Computed values

When monoclinic NiPtTe10 [C2/m] (-1% biaxial strain in the (001) plane) is calculated with r2SCAN meta-GGA, the average volume per atom is 29 A^3/atom. When trigonal Mg2Sc2S3Te2 [P-3m1] is calculated with DFT-LDA, the average volume per atom is 25 A^3/atom. We ran MS-B86bl on SrMoPO2 [P4/mmm] and found that its average volume per atom is 16 A^3/atom. When monoclinic Hf3P4 [C2/m] is calculated with SOGGA11, the average volume per atom is 21 A^3/atom. We ran GAM on orthorhombic Ag2SnSe2Te [Cmc21] (at 1.5 GPa) and found that its average volume per atom is 32 A^3/atom. We ran r2SCAN meta-GGA on Li2TaO3 [C2/c] and found that its average volume per atom is 9 A^3/atom. When orthorhombic W8Al [Immm] is calculated with SevenNet-0 (machine-learned potential), the average volume per atom is 16 A^3/atom. When orthorhombic Zr2TiRh3 [Immm] is calculated with r2SCAN meta-GGA, the average volume per atom is 17 A^3/atom. We ran r2SCAN meta-GGA on B1 cadmium oxide and found that its average volume per atom is 13 A^3/atom. Experimentally, it has a volume of 12.94 Å³/atom (diffraction). We ran GGA-PBEsol on tetragonal Y2AgCd [P4/mmm] (+3.6% biaxial strain in the (001) plane) and found that its average volume per atom is 25 A^3/atom. We ran PET-OMAD-S (machine-learned potential) on monoclinic TaNbO5 [Pm] (at 2.5 GPa) and found that its average volume per atom is 14 A^3/atom. When C3F6 [P-1] (at 4 GPa) is calculated with HSE06+D3(BJ), the average volume per atom is 11 A^3/atom.